First-principles data

According to r²SCAN, Zr₃CrIn₂C₂ in P3m1 has a V/N of 17 Å³ per atom.

At the PET-OMAD-S+D3(BJ) (machine-learned potential) level, In₄AlP₄As in R3m (biaxially strained by -2% in the (112̄0) plane) shows a V/N of 24 Å³ per atom.

According to r²SCAN, NiCuAl₄ in P3m1 (biaxially strained by -3% in the (101̄0) plane) has a V/N of 13 Å³ per atom.

According to PET-OMat-S (machine-learned potential), BaCuZn2 in Cmcm (-0.75% uniaxial strain along [100]) has a V/N of 23 Å³ per atom.

According to GGA-PBEsol, La2BiAsO4Te2 in Amm2 has a V/N of 20 Å³ per atom.

According to GGA-PBEsol, TaWMo₄CuIr in Pmm2 (biaxially strained by +1% in the (010) plane) has a V/N of 15 Å³ per atom.

At the GGA-PBEsol level, MgC₂ in P4₂/mnm shows a V/N of 13 Å³ per atom.

At the r²SCAN level, Nb4W in I4/m shows a V/N of 18 Å³ per atom.

At the HSE level, NaCdF3 in R3c (-1% uniaxial strain along [11-20]) shows a V/N of 15 Å³ per atom.

At the GGA-PBEsol level, Zr₆GeSb₂ in P6̄2m (P6̄2m ordering, 42% unlike pairs) shows a V/N of 21 Å³ per atom.

According to GGA-PBEsol, TiTaRe₃ in Fmm2 (at 10 GPa) has a V/N of 15 Å³ per atom.

Experimentally, unstrained GdSn3 (Pm-3m) has a volume of 25.46 Å³/atom (diffraction). At the GGA-PBEsol level, GdSn₃ in P4/mmm (uniaxially strained by -1% along [110]) shows a V/N of 25 Å³ per atom.

At the r²SCAN level, Mg₂Zn₂SSe₃ in R3m shows a V/N of 24 Å³ per atom.

According to GGA-PBEsol, Fe₃CoPtNi in P4mm has a V/N of 12 Å³ per atom.

According to LDA, TiZnAl in P6₃/mmc (uniaxially strained by -2% along [11̄00]) has a V/N of 15 Å³ per atom.

Measurements on SrRuO3 (Pnma) find a volume of 12.08 Å³/atom (diffraction). According to GGA-PBEsol, SrRuO3 in P63mc has a V/N of 13 Å³ per atom.

At the PET-OMat-S (machine-learned potential) level, MgCd₃Zn₂Se₆ in Cm shows a V/N of 27 Å³ per atom.

At the r2SCAN+rVV10 level, Hf2VS2Se4 in P-3m1 (-0.8% uniaxial strain along [0001]) shows a V/N of 23 Å³ per atom.

According to GGA-PBEsol, Fe₄Ir in I4/m (biaxially strained by -1.2% in the (100) plane) has a V/N of 12 Å³ per atom.

According to GGA-PBEsol, Ga₃NBi₂ in P4/mmm has a V/N of 20 Å³ per atom.

At the r²SCAN level, Sr2TaZrO6 in R-3 shows a V/N of 14 Å³ per atom.

At the EAM (force field) level, Fe₂Pt₃Ni₂ in Cm (biaxially strained by -3% in the (010) plane) shows a V/N of 12 Å³ per atom.

At the rev-vdW-DF2 level, ScSeF in Pmmn shows a V/N of 21 Å³ per atom.

Experimentally, unstrained S (Fddd) has a volume of 25.52 Å³/atom (diffraction). At the r2SCAN+D3(BJ) level, S in P3₂21 (biaxially strained by +3% in the (112̄0) plane) shows a V/N of 25 Å³ per atom.

According to GGA-PBEsol, MnPdSb₄ in P2/m (udud magnetic order) has a V/N of 21 Å³ per atom.

At the PET-OMat-S (machine-learned potential) level, In₂AlPAs₂ in P3m1 (at 3 GPa) shows a V/N of 25 Å³ per atom.

At the OFR2 level, ScGeTaO₆ in P4₂nm shows a V/N of 11 Å³ per atom.

At the GGA-PBEsol level, La₃Y₂LuO₉ in P3m1 shows a V/N of 14 Å³ per atom.

At the GGA-PBEsol level, CsLiO₂ in C2/c shows a V/N of 19 Å³ per atom.

At the HSE06+D3 level, C₃Se₈ in P1̄ (at 1 GPa) shows a V/N of 23 Å³ per atom.

At the HSE06+D3 level, SbSeBr in P3m1 shows a V/N of 30 Å³ per atom.

At the GGA-PBEsol level, HfFeSi in P4/nmm shows a V/N of 15 Å³ per atom.